Simulation summary

Ta₂Mo₂S₅Se₃ (Pm, #6) was studied in hybrid DFT (HSE06), where its computed E_gap equals 0.00 eV.
MoAl₅ (R3̄c, #167) was studied in DFT (LDA), where its volume per atom equals 14.8 Å^3/atom. Measurements on it find a volume of 15.47 Å³/atom (diffraction).
Within rev-vdW-DF2, GeSnSeTe (P6̄m2, #187) (remark: doubtful: the gap is so narrow that the bands may be crossed or inverted) is found to have a computed E_gap of 0.02 eV.
Within DFT (PBE), Mn8Pd4B (Fd-3m) is found to have a ΔHf of 0.26 eV/atom.